Calculated properties

[r2SCAN meta-GGA] FeSc2Si2 (P4/mbm) (remark: doubtful): heat of formation = -0.65 eV per atom
[r²SCAN+rVV10] Cr5B3 (#140), applied [001]–[100] shear of +3.38%: DOS within ~0.4 eV of EF = 0.747 states/eV per atom
[BLYP] PbSnZn2Te4 (#12): DOS within ~0.2 eV of EF = 0.229 states/eV per atom
[DFT (PBEsol)] Ba4Sr6PdRh (Pmmm): DOS within ~0.4 eV of EF = 1.043 states/eV per atom
[DFT (PBEsol)] CdZnS2 (#115), under biaxial strain of -1.6% in the (110) plane: lowest zone-center optical phonon frequency (negative if imaginary) = 41.74 cm-1, average high-frequency dielectric constant = 6.269, directionally averaged long-wavelength refractive index = 2.504
[r2SCAN meta-GGA] YbNiIn2 (#63), uniaxially strained by -2% along [010]: unit-cell parameter a = 4.306 angstrom, b lattice parameter = 10.08 angstrom, lattice parameter c = 7.569 angstrom, mass per unit volume = 9.328 g cm⁻³, average nearest-neighbor distance = 2.700 angstrom, smallest first-neighbour distance of indium = 2.654 angstrom [experimental value: YbNiIn2 (Cmcm): a = 4.307, b = 10.33, c = 7.581 Å (diffraction, on the paper's own axes)]
[r2SCAN meta-GGA] V2Au2Al3Ga (#69): average volume per atom = 14.9 Å^3/atom
[HSE12] VNi (#221): average volume per atom = 13.0 Å^3/atom
[LDA+U] C20H14MnS10 (P-1): net magnetization = 0.11 μB/atom
[r2SCAN meta-GGA] CsAgO2 (#63): calculated smallest direct gap = 1.702 eV
[PBEsol+DMFT] Hf2NbSe2Te4 (#156), under biaxial strain of +1.5% in the (0001) plane: max. long-lived d moment (PM state) = 0.298 μB, maximum short-time (τ = 0) d-shell moment = 1.795 μB, quasiparticle mass enhancement factor m*/mb = 1.147
[MACE-MPA-0 (machine-learned potential)] Mo2RuCo (#123): heat of formation = 0.05 eV per atom
[DFT (PBEsol)] EuAg2Si2 (I4/mmm), +1.6% biaxial strain in the (110) plane: strain along the (110) plane normal = -1.280 %
[WC] L12 Fe3Ge, uniaxially strained by -1% along [001]: net magnetization = 1.54 μB/atom [experimental value: unstrained Fe3Ge (cubic L1_2 (ε1), Pm-3m): saturation moment per atom = 1.65 μB (0 K)]
[DFT (PBEsol)] TaMo2S4 (#12): DOS within ~0.2 eV of EF = 0.378 states/eV per atom
[r²SCAN+rVV10] SrPbSCl2 (#10): heat of formation = -1.92 eV per atom